Calculated properties

According to rSCAN, cubic Sr2Si (Fm-3m) (+0.8% biaxial strain in the (001) plane) has a computed smallest direct gap of 0.466 eV.

According to LAK, monoclinic Li2PtO3 (lithium platinate) (C2/m, No. 12) (+2.25% uniaxial strain along [100]) has a computed smallest direct gap of 2.553 eV. In the lab, unstrained Li2PtO3 (C2/m) shows a band gap of 2.3 eV (UV-visible reflectance).

According to HSE06, trigonal K3 Nb2 O8 Sc1 (P-3m1, No. 164) (on the lattice of K3LuNb2O8) has a computed smallest direct gap of 5.738 eV.

At the DSH+SOC level, AlPbO3 (P-31m) shows a computed smallest direct gap of 1.637 eV.

At the HSE06 level, tetragonal Si7 Sn1 (P-4m2, No. 115) (-1% biaxial strain in the (001) plane) shows a computed smallest direct gap of 0.949 eV.

At the HSE06 level, antifluorite lithium oxide (+1.6% uniaxial strain along [110]) shows a computed smallest direct gap of 7.011 eV.

According to AM05, monoclinic Ag1 Ca1 Se4 Sr1 Y1 (P2/m, No. 10) (+1.6% biaxial strain in the (001) plane, other dimensions held) has a computed smallest direct gap of 1.407 eV.

According to HSE06, tetragonal germania has a computed smallest direct gap of 3.739 eV. When it is measured, the band gap is 4.68 eV (rutile).

According to MN15-L, tetragonal Cd1 Te4 Zn3 (P-4m2, No. 115) (-1.6% biaxial strain in the (001) plane) has a computed smallest direct gap of 1.605 eV.

According to PBEsol, tetragonal Ag1 Bi1 F4 (I4_1/amd, No. 141) has a computed smallest direct gap of 2.943 eV.

According to HSE06+D3(BJ), rhombohedral ZnSiN2 (zinc silicon nitride) (R3m, No. 160) (-1.5% biaxial strain in the (10-10) plane) has a computed smallest direct gap of 2.099 eV.

According to TASK, tetragonal Li1 Se2 Y1 (I4_1/amd, No. 141) (on the lattice of LiYS2) has a computed smallest direct gap of 2.361 eV.